Crystal; Symmetry; System; measured; Functional; Remark; Result
CoMo5Nb6; Immm, orthorhombic; -; -; PET-OMat-S (machine-learned potential); -; bulk modulus K 205 GPa
CoW6Ta; P4/mmm, tetragonal; -; -; HSE12s; -; "electronic DOS in a window of about ±0.2 eV centered on the Fermi energy 0.365 states/eV per atom; degree of spin polarisation around EF 13.89 %; maximum atom-resolved spin moment 2.173 Bohr magnetons"
chalcopyrite SnCdP2; -; -2% biaxial strain in the (100) plane; unstrained SnCdP2 (I-42d): band gap 1.17 eV; B3PW91; -; calculated Eg 1.52 eV
ZrPt5Ag2; I4/mmm; -; -; r²SCAN; -; formation energy -0.56 eV per atom
Ni2Cr3; P4/mmm, tetragonal; -; -; r²SCAN; "doubtful; without LO-TO splitting"; highest Γ-point phonon frequency 289 cm-1
LaMnRuP2; F222; -; -; PBEsol+DMFT; -; "highest long-lived on-site d-electron moment in the paramagnetic (PM) phase 0.387 Bohr magnetons; largest instantaneous d-electron local moment 1.940 Bohr magnetons; quasiparticle mass renormalisation 1.245"
PtSn2VSe8; P3m1, trigonal; +1.6% uniaxial strain along [0001]; -; rVV10; -; "a-axis lattice constant 3.812 Å; c 23.41 Å; density 6.287 g/cc; mean nearest-neighbour (NN) spacing 2.667 Å; d_min(V–first shell) 2.588 Å; maximum first-shell bond length around vanadium 2.614 Å"
NiCo3; P-6m2, hexagonal; +1% biaxial strain in the (0001) plane, other dimensions held; -; PBEsol+SOC; -; "electronic DOS in a window of about ±0.2 eV centered on the Fermi energy 0.992 states/eV per atom; maximum atom-resolved spin moment 1.649 Bohr magnetons; maximum on-site orbital magnetic moment (absolute value) 0.074 Bohr magnetons"
NbTlBa2O6; I4/m, tetragonal; -; -; HSE06; -; formation energy -2.47 eV per atom
LaTaO4; Cmc21; +1.5% uniaxial strain along [100]; unstrained LaTaO4 (Cmc21): volume 13.72 Å³/atom (diffraction); PBEsol; -; mean atomic volume 13.6 Å3/atom
PNO2F6; C2/m; at 1 GPa; -; rev-vdW-DF2; -; mean atomic volume 11.3 Å3/atom
PI5; P4/nmm, tetragonal; at 2 GPa; -; r2SCAN+D4; -; calculated Eg 0.00 eV
α-WB; -; at 10 GPa; -; HSE06; -; electronic DOS in a window of about ±0.2 eV centered on the Fermi energy 0.222 states/eV per atom
SnKCs2OF5; I4mm, tetragonal; -1.6% uniaxial strain along [110]; -; HSE06; -; "a-axis lattice constant 6.531 Å; c 9.397 Å; density 4.430 g/cc; mean nearest-neighbour (NN) spacing 2.298 Å; d_min(Sn–first shell) 1.897 Å; maximum first-shell bond length around tin 2.051 Å"
ordered Cd0.5Zn0.5Se; P3m1, trigonal; -3.6% biaxial strain in the (0001) plane; -; PBEsol+D3(BJ); without LO-TO splitting; highest Γ-point phonon frequency 234 cm-1
MAX-phase GaTi2N; -; +0.8% uniaxial strain along [1-100]; -; r²SCAN; -; "electronic DOS in a window of about ±0.2 eV centered on the Fermi energy 0.405 states/eV per atom; energy difference ΔE with respect to the unstrained lattice 0.736 meV/atom; uniaxial stress (+ tensile, − compressive) 2.232 GPa"
CdPb3SSe3; Imm2, orthorhombic; +2% uniaxial strain along [100], other dimensions held; -; HSE06; -; "calculated lowest direct bandgap 1.604 eV; reciprocal of the direction-averaged inverse hole effective mass 0.242 m₀"
Pd3IrY2; R-3m, rhombohedral; -; -; MACE-MPA-0 (machine-learned potential); -; formation energy -0.75 eV per atom
V5WFe4; P4/mmm; -; -; PET-OMat-S (machine-learned potential); -; bulk modulus K 201 GPa
SnGa3Co4; P4/mmm, tetragonal; +1.5% uniaxial strain along [100], other dimensions held; -; PET-OMAD-S (machine-learned potential); -; "energy difference ΔE with respect to the unstrained lattice 1.994 meV/atom; uniaxial stress (+ tensile, − compressive) 3.330 GPa"
Ba3Ti2O7; Imm2; -; -; HSE06; -; calculated Eg 3.61 eV
In3PAs2; I-4m2, tetragonal; -; -; r²SCAN; -; formation energy -0.38 eV per atom
V4CrMn; P4/mmm; +1.2% biaxial strain in the (100) plane; -; TASK; -; electronic DOS in a window of about ±0.2 eV centered on the Fermi energy 0.782 states/eV per atom
PdAgZnIn; F-43m; -; -; LDA; -; "electronic DOS in a window of about ±0.2 eV centered on the Fermi energy 0.287 states/eV per atom; average Fermi velocity 12.23 10⁵ m/s"